trigonal ordered Ga0.25Al0.75As0.75Sb0.25 (space group P3m1, no. 156) | MS2 | formation energy: -0.40 eV/atom
tetragonal BaCo2Sb2 (space group I4/mmm, no. 139) | PET-OMat-S (machine-learned potential) | formation energy: -0.36 eV/atom
schiavinatoite (BNbO4) | DFT-PBEsol | theoretical band gap: 2.75 eV
SnGeSi4 (space group Cm) | DFT-HSE06 (remark: doubtful) | electron effective mass: 0.25 m_e
tetragonal TiV2 (space group I4/mmm, no. 139) | PET-MAD-S 1.6 (machine-learned potential) | elastic constant C11: 152.7 GPa | elastic constant C12: 77.96 GPa | elastic constant C13: 81.26 GPa | elastic constant C33: 186.2 GPa | elastic constant C44: -11.09 GPa
monoclinic CaCdAl8O14 (space group C2, no. 5) | DFT-r2SCAN | electron effective mass: 0.46 m_e
monoclinic Bi2S2Te (space group C2/m, no. 12) | PET-OMat-S+D3(BJ) (machine-learned potential) | volume: 28.0 Å³/atom
tetragonal GaAl2P3 (space group I-4m2, no. 119), +1.2% uniaxial strain along [001] | DFT-r2SCAN | theoretical smallest direct gap: 2.216 eV
ferroelectric LiNbO3, at 6 GPa | DFT-HSE06 | theoretical band gap: 5.17 eV [expt.: LiNbO3 (R3c) at ambient pressure: band gap 4.09 eV (UV absorption edge)]
monoclinic Ba2Sn3O8 (space group C2/m, no. 12), -0.75% biaxial strain in the (001) plane | HISS | theoretical band gap: 4.95 eV
rhombohedral Ca2SbI (space group R-3m, no. 166) | DFT-HSE06 | formation energy: -1.42 eV/atom
hexagonal Ta2NbN3 (space group P-62c, no. 190) | DFT (LDA) | density of states within about 0.4 eV of the Fermi level: 0.142 states/eV per atom | energy of mixing from TaN and NbN in the P-62m structure: 6.116 meV/atom
D022 NbPd3, +1.8% shear strain between [110] and [001] | DFT-HSE06 (remark: without LO-TO splitting) | highest zone-center phonon: 213 cm-1
rhombohedral Sn7S5SeTe (space group R3m, no. 160) | DFT (LDA) | volume: 24.4 Å³/atom
cubic NbRhGe (space group F-43m, no. 216), +1% uniaxial strain along [110] | MS0 | volume: 17.3 Å³/atom
tetragonal ordered Mg0.75Cd0.125Zn0.125Se (space group P4/mmm, no. 123) | MACE-MPA-0 (machine-learned potential) | bulk modulus: 64 GPa
trigonal AgTl2GaF6 (space group P-3m1, no. 164) | DFT-r2SCAN (remark: doubtful) | hole mass (harmonic mean over directions): 8.955 m_e
hexagonal TiAg2 (space group P6/mmm, no. 191) | PET-OMAD-S (machine-learned potential) | formation energy: 0.03 eV/atom
K2TiTeO6 (space group Fm-3m) | SevenNet-0 (machine-learned potential) (remark: without LO-TO splitting) | highest zone-center phonon: 753 cm-1
hexagonal BaZnOPo (space group P63mc, no. 186) | DFT-r2SCAN | lowest optical phonon at the zone centre (negative if imaginary): 32.70 cm⁻¹
tetragonal Rb2CsTcO4 (space group I-4, no. 82) | DFT-r2SCAN (remark: without LO-TO splitting) | highest zone-center phonon: 799 cm-1
Al4SiC4 (space group P63mc), +3% uniaxial strain along [1-100], other dimensions held | DFT-r2SCAN | lowest optical phonon at the zone centre (negative if imaginary): 84.20 cm⁻¹
trigonal BaLaAu2As2 (space group P-3m1, no. 164) | SCAN (remark: doubtful: it includes the strain energy of another functional's geometry) | formation energy: -1.19 eV/atom
HfAu2In (space group P4/mmm) | DFT-HSE06 | elastic Debye temperature: 114.5 K
Fr5CuO2Te (space group P4/mmm), -1% biaxial strain in the (110) plane | DFT-HSE06 | theoretical smallest direct gap: 1.506 eV
chalcopyrite ZnGeAs2 | PBEsol+D3(BJ) | volume: 21.7 Å³/atom [expt.: volume 22.40 Å³/atom (diffraction)]
trigonal CGeSi4 (space group P3m1, no. 156) | DFT-PBEsol | formation energy: 0.30 eV/atom
B2 CoAl (space group Pm-3m, no. 221) | DFT (LDA) | volume: 10.8 Å³/atom
trigonal TiNbNi2Zn2 (space group P-3m1, no. 164), +2% uniaxial strain along [1-100], other dimensions held | DFT-PBEsol | density of states within about 0.2 eV of the Fermi level: 0.446 states/eV per atom | energy relative to the unstrained cell: 4.711 meV/atom | uniaxial stress, positive in tension: 5.641 GPa
tetragonal PdNi2Ga (space group P4/mmm, no. 123) | MACE-MPA-0 (machine-learned potential) | elastic constant C44: 93.93 GPa | Poisson's ratio (Hill average): 0.313 | longitudinal speed of sound in a polycrystal: 5.184 km/s | transverse speed of sound in a polycrystal: 2.706 km/s | elastic Debye temperature: 385.9 K
tetragonal Sc3YAlN5 (space group I4mm, no. 107) | DFT-r2SCAN | electron effective mass: 0.24 m_e
monoclinic ordered InGa0.5Al0.5Sb0.5As2.5 (space group Cm, no. 8), +3% uniaxial strain along [001] | SevenNet-0 (machine-learned potential) | energy relative to the unstrained cell: 2.860 meV/atom | uniaxial stress, positive in tension: 1.111 GPa